Computed values

| crystal | theory | C44 [GPa] | VRH Poisson's ratio | polycrystalline longitudinal sound velocity [km/s] | isotropic aggregate VS [km/s] | Debye temperature from elastic constants [K] | observed |
|---|---|---|---|---|---|---|---|
| rock-salt HfN | PBE | 124.2 | 0.250 | 5.930 | 3.423 | 500.3 | C44 = 150 GPa (295 K, neutron scattering), Poisson's ratio = 0.25 (cubic), Debye temperature = 291 K (NaCl type, 298 K, diffraction, X-ray Debye-Waller factors) |